Compound, Symmetry, System, Functional, Remark, Result, expt.
oP10-chromium tetraboride, -, -, GGA-PBE, -, average DOS within approximately ±0.4 eV of the Fermi level 0.129 states/eV per atom, -
Hf2SSe2Te, Pm, -, r²SCAN+rVV10, -, theoretical minimum vertical band gap 0.468 eV, -
TaSi2, P3112, -, GGA-PBEsol, -, length of lattice vector a 4.765 Å; c lattice constant 6.555 Å, -
zinc-blende tin monocarbide, -, "(110) slab, 9.0 Å film, hydrogen-capped", GGA-PBEsol, -, conduction band minimum below the vacuum level 2.71 eV, -
Ga2AlP3, #156, "(11-20) slab, 7.7 Å film", HSE06@PBE, -, ionization potential 5.95 eV, -
SiGe, #1, -, GGA-PBEsol, -, theoretical largest energy gap near the Fermi level 0.416 eV; theoretical energy gap between occupied and unoccupied states 0.416 eV, "Si0.5Ge0.5 (alloy, amorphous): optical gap 1.43 eV (film, hydrogenated a-Si,Ge:H, about 50 at.% Ge, magnetron sputtered, Tauc plot)"
WMo2AlN4, #8, "(010) slab, 6.2 Å film", PET-OMAD-S (machine-learned potential), -, surface energy σ 1.43 J m⁻², -
LiGaAsI, R3m, -, GGA-PBE, -, minimum optical phonon frequency ω_min at the Γ point (imaginary modes negative) 37.15 cm-1, -
rutile germanium(IV) oxide, -, -, DFT-LDA, -, volume 9.2 Å3/atom, volume 9.22 Å³/atom (diffraction)
C5Si, P3m1, "neutral C vacancy (site 2 of 5), under +0.75% of biaxial strain in the (0001) plane ({111} on the underlying cubic axes), 54-atom cell, Si-rich", GGA-PBE, doubtful: it includes the strain energy of another functional's geometry, formation enthalpy 0.88 eV, -
Zr2Br5Cl3, #1, -, TPSS, doubtful, me* 3.37 m0, -
scheelite-type zirconium orthogermanate, -, "V_O× center, 24-atom cell, from the pure elements", DFT-LDA, doubtful: it includes the strain energy of another functional's geometry, formation enthalpy 4.36 eV, -